{"formula": "InB₃N₃As", "sg": "R3m, #160", "xc": "HISS+SOC", "remark": "doubtful", "calculated VBM–CBM gap [eV]": 0.56}
{"formula": "InGaAl₂N₄", "sg": "R3m, #160", "case": "under biaxial strain of -2.4% in the (0001) plane", "xc": "PET-OMAD-S (machine-learned potential)", "strain energy Es [meV/atom]": 16.72, "mean in-plane stress (negative in compression) [GPa]": -9.764}
{"formula": "RhCu₂Al₂", "sg": "Cm, #8", "xc": "hybrid DFT (HSE06)", "ΔEf [eV atom⁻¹]": -0.55}
{"formula": "Ba2AuCu", "sg": "R3m", "case": "+2.4% uniaxial strain along [1-100], other dimensions held", "xc": "HSEsol", "calculated VBM–CBM gap [eV]": 0.00}
{"formula": "orthorhombic LaTaO₄", "case": "+1% uniaxial strain parallel to [010]", "expt.": "unstrained LaTaO4 (P21/c): highest zone-centre phonon = 832 cm⁻¹ (polycrystal, 97.5% dense, infrared reflectivity fit)", "xc": "DFT-PBEsol", "remark": "without LO-TO splitting", "highest Γ-point phonon frequency [cm-1]": 818}
{"formula": "Cs2Li2Cd2Te3Se", "sg": "C2", "xc": "DFT-PBEsol", "V/N [Å³/atom]": 31.4}
{"formula": "Cs₃OI", "sg": "Pm3̄m, #221", "xc": "hybrid DFT (HSE06)", "ΔEf [eV atom⁻¹]": -1.25}
{"formula": "Ga3Al5As4Sb4", "sg": "R3m", "xc": "DFT-PBEsol", "elastic tensor component C44 [GPa]": 29.50, "Hill-averaged Poisson ratio": 0.269, "Vickers hardness predicted by an empirical model [GPa]": 4.897, "longitudinal wave velocity of the polycrystalline aggregate [km s⁻¹]": 4.756, "aggregate shear-wave velocity VS [km s⁻¹]": 2.672, "elastic-constant Debye temperature TD [K]": 299.4}
{"formula": "PbSb₂Te₄", "sg": "R3̄m, #166", "xc": "LAK", "remark": "doubtful: it includes the strain energy of another functional's geometry", "ΔEf [eV atom⁻¹]": -0.13}
{"formula": "SrScAgS₃", "sg": "Cmcm, #63", "xc": "MACE-MPA-0+D3(BJ) (machine-learned potential)", "shear modulus (VRH average) [GPa]": 32.54, "Young's modulus (Voigt–Reuss–Hill average) [GPa]": 83.46, "Hill-averaged Poisson ratio": 0.282, "longitudinal wave velocity of the polycrystalline aggregate [km s⁻¹]": 4.866, "aggregate shear-wave velocity VS [km s⁻¹]": 2.679, "elastic-constant Debye temperature TD [K]": 324.6}
{"formula": "MgCoNi₂C", "sg": "P4/mmm, #123", "xc": "DFT (r2SCAN)", "ΔEf [eV atom⁻¹]": -0.08}
{"formula": "CeCoGe₃", "sg": "I4mm, #107", "case": "+0.5% uniaxial strain parallel to [100]", "xc": "PET-OMat-S (machine-learned potential)", "lowest zone-center optical phonon frequency (negative if imaginary) [cm-1]": 95.22}
{"formula": "SrCa2NSb", "sg": "P4/mmm", "xc": "GLLB-SC", "mh* (harmonic average over directions) [m_e]": 0.289}
{"formula": "Y₂Pt₃Si", "sg": "R3̄m, #166", "xc": "PET-OMat-S (machine-learned potential)", "lowest zone-center optical phonon frequency (negative if imaginary) [cm-1]": 56.03}
{"formula": "Rb2PdF2I2", "sg": "Pmm2", "xc": "DFT (r2SCAN)", "remark": "doubtful", "one-third of the trace of the high-frequency dielectric tensor": 3.194, "n∞ (orientational average)": 1.787}
{"formula": "CaMg₂La", "sg": "Fm3̄m, #225", "xc": "r²SCAN+D4", "DOS within ~0.2 eV of EF [states/eV per atom]": 0.861, "Fermi-surface average of vF [10⁵ m/s]": 3.844}
{"formula": "Bi3GaSe6", "sg": "R3m", "xc": "PET-OMAD-S+D3(BJ) (machine-learned potential)", "remark": "without LO-TO splitting", "highest Γ-point phonon frequency [cm-1]": 206}
{"formula": "Sr2Ag2S2Se", "sg": "C2/m", "xc": "PET-OMat-S (machine-learned potential)", "shear modulus (VRH average) [GPa]": 22.66, "Young's modulus (Voigt–Reuss–Hill average) [GPa]": 58.19, "highest zone-center phonon frequency of the computed cell [cm-1]": 238.5, "Hill-averaged Poisson ratio": 0.284, "longitudinal wave velocity of the polycrystalline aggregate [km s⁻¹]": 3.919, "aggregate shear-wave velocity VS [km s⁻¹]": 2.153}
{"formula": "Cs₂Ge₂O₃", "sg": "R3̄m, #166", "xc": "hybrid DFT (HSE06)", "calculated Eg^dir [eV]": 1.809, "mh* (harmonic average over directions) [m_e]": 0.320}
{"formula": "NaAgAsCl₆", "sg": "C2, #5", "xc": "DFT-PBEsol", "compression modulus [GPa]": 16}
{"formula": "TiNi₅", "sg": "Cmmm, #65", "xc": "hybrid DFT (HSE06)", "V/N [Å³/atom]": 11.1}
{"formula": "A15 Mo3Sn", "sg": "Pm-3n", "xc": "DFT-PBEsol", "DOS within ~0.4 eV of EF [states/eV per atom]": 0.574, "shear modulus (VRH average) [GPa]": 110.9, "Young's modulus (Voigt–Reuss–Hill average) [GPa]": 287.4, "elastic tensor component C11 [GPa]": 426.3, "elastic tensor component C12 [GPa]": 139.2, "elastic tensor component C44 [GPa]": 93.19}
{"formula": "FeCu₂Ga₄", "sg": "I4/mmm, #139", "case": "under biaxial strain of -2% in the (100) plane", "xc": "MACE-MPA-0 (machine-learned potential)", "strain energy Es [meV/atom]": 7.775, "mean in-plane stress (negative in compression) [GPa]": -4.499}
{"formula": "Cu₂HgTiSe₂Te₂", "sg": "Fmm2, #42", "xc": "DFT (r2SCAN)", "remark": "doubtful: the gap is so narrow that the bands may be crossed or inverted", "calculated Eg^dir [eV]": 0.281}